compound  space group  case  theory  remark  volume [Å³/atom]  lab value
defect stannite Ga2S4Zn  -  -  PBE+D4  -  20.3  -
CaMg4Yb  P-6m2  -  PBEsol  -  27.4  -
HfO2  P42/nmc  +1% biaxial strain in the (001) plane  CHGNet 0.3.0 (machine-learned potential)  -  11.5  unstrained HfO2 (P21/c): volume = 11.53 Å³/atom (diffraction)
rocksalt CZr  -  -  LDA  -  12.5  volume = 12.98 Å³/atom (298 K, diffraction)
CdMg6O8Zn  C2/m, #12  uniaxial strain ∥ [100]: +0.75%  PBE  -  10.2  -
In5GaNAs5  Cm  -  PBEsol  -  24.7  -
wurtzite MgTe  -  uniaxial strain ∥ [1-100]: +2%  LDA  -  33.3  unstrained MgTe (P63mc): volume = 33.00 Å³/atom (diffraction)
BaSrZr2O6  Pmm2  -1% uniaxial strain along [100]  PBEsol  -  14.3  -
O2Si  C2221, #20  biaxially strained by -2% in the (001) plane  CHGNet 0.3.0 (machine-learned potential)  -  15.4  unstrained O2Si (C2221): volume = 15.08 Å³/atom (diffraction)
Bi2Hf4KNaO12  Pmm2, #25  biaxially strained by +0.5% in the (100) plane  SevenNet-l3i5 (machine-learned potential)  -  14.4  -
AlBGa4N6  P3m1, #156  -  PBEsol  -  10.3  -
O3Ti2  R-3m, #166  -  PBE+U  doubtful: it relaxed to a cell whose proportions differ from the given one's by over 8%  22.6  O3Ti2 (R-3c): volume = 10.44 Å³/atom (diffraction)
FeSi-type OsSi  P213  -  PBEsol  -  13.4  volume = 13.22 Å³/atom (diffraction)
GaN8Sc6Y  C2/m, #12  -  PBE  -  11.8  -
CaF2  Pnma  -  PBEsol  -  12.2  CaF2 (Fm-3m): volume = 13.59 Å³/atom (298 K, diffraction)
B12PbSn  P4/mmm, #123  pressure: 6 GPa  PBE  -  10.3  -